Simulation summary

Heusler Ru₂TiAl (Fm3̄m, #225); isotropic Eliashberg theory in PBEsol; superconducting transition temperature from isotropic Eliashberg theory: 1.6 K
La₃Al (Pm3̄m, #221); isotropic Eliashberg theory in PBEsol; superconducting transition temperature from isotropic Eliashberg theory: 10.4 K; vs measured: superconducting temperature 6.06 K (roughly, by heat capacity, on a single crystal)
LaRh3B2 (P6/mmm); isotropic Eliashberg theory in PBEsol; superconducting transition temperature from isotropic Eliashberg theory: 5.0 K; vs measured: superconducting temperature 2.82 K (CaCu5 type)
ThPb (Fm3̄m, #225); isotropic Eliashberg theory in PBEsol; superconducting transition temperature from isotropic Eliashberg theory: 0.0 K
RhPd₂Be₂ (I4/mmm, #139); isotropic Eliashberg theory in PBEsol; superconducting transition temperature from isotropic Eliashberg theory: 0.0 K